First-principles data

Formula	Symmetry	System	Functional	Remark	Result	experiment
Nb4VCrC2N4	Cm	-	r2SCAN meta-GGA	-	lattice parameter a 5.844 Å; unit-cell edge length b 5.587 Å; c-axis length 7.666 Å; crystal density 7.496 g/cm3; average nearest-neighbor distance ⟨dNN⟩ 2.156 Å; β angle of the conventional unit cell 101.0 °	-
monoclinic Ag2S5Sr2Th	C2/m, monoclinic	-	SG4	-	atomic volume 23.2 Å³ per atom	-
cubic GaN	-	biaxial ε∥ = +1%, (110) plane	optB88-vdW	-	E_strain 2.736 meV/atom; mean biaxial stress (tension positive) 3.791 GPa	-
rhombohedral Au2PdSn	R3m, rhombohedral	in the Au2CuSn lattice	r2SCAN+D3(BJ)-ATM	-	density of electronic states g(E) within roughly 0.2 eV on either side of the Fermi level 0.367 states/eV per atom; average electron speed at the Fermi level 8.977 10⁵ m/s	-
monoclinic MgNa2SSe3Sn	Cm, monoclinic	-	PET-OMat-S (machine-learned potential)	-	enthalpy of formation -0.90 eV per atom	-
triclinic C4Ge2Pb5Sn	P1, triclinic	-	PET-MAD-S 1.6 (machine-learned potential)	-	enthalpy of formation 1.02 eV per atom	-
tetragonal CuGaI4	I-4, tetragonal	at a pressure of 0.5 GPa	CHGNet 0.3.0+D3(BJ) (machine-learned potential)	without LO-TO splitting	highest Γ-point phonon frequency 166 cm-1	-
tetragonal AlBr4Cu	I-4, tetragonal	-	PET-MAD-S 1.6 (machine-learned potential)	-	atomic volume 29.5 Å³ per atom	AlBr4Cu (P-42c): volume = 29.04 Å³/atom (293 K, diffraction)
trigonal Ga2Pt2Rh	P-3m1, trigonal	-	DFT-LDA	without LO-TO splitting	highest Γ-point phonon frequency 240 cm-1	-
tetragonal CuGa2PtSr	I-4m2, tetragonal	-	DFT (PBEsol)	-	C33 104.7 GPa; C44 8.95 GPa; free-carrier plasma energy averaged over all directions 5.468 eV; Drude ħω_p (ab-plane component) 5.753 eV; unscreened plasma frequency along c 4.846 eV; bulk resistivity × MFP, directional mean 11.60 10⁻¹⁶ Ω m²	-
In3P2As	Imm2	-	MS0	-	enthalpy of formation -0.25 eV per atom	-
rhombohedral Al2C2Nb	R-3m, rhombohedral	-	r2SCAN meta-GGA	-	atomic volume 11.9 Å³ per atom	-
hexagonal GeInN2Ta4	P-6m2, hexagonal	in the V4InGeN2 lattice	MS-B86bl	-	calculated bandgap 0.00 eV	-
rhombohedral AgC4K3N4	R3c, rhombohedral	-	DFT (PBEsol)	-	static dielectric constant κ 5.8	-
orthorhombic ordered InP0.8Sb0.2	Imm2, orthorhombic	-	PET-MAD-S 1.6 (machine-learned potential)	-	enthalpy of formation -0.32 eV per atom	-
trigonal AgIn3La2	P3m1, trigonal	-	PET-MAD-S 1.6 (machine-learned potential)	-	C44 41.79 GPa; ν_VRH 0.271; polycrystalline longitudinal sound velocity 3.768 km s⁻¹; S-wave velocity of the polycrystalline material 2.114 km s⁻¹; Debye temperature (elastic) 233.0 K	-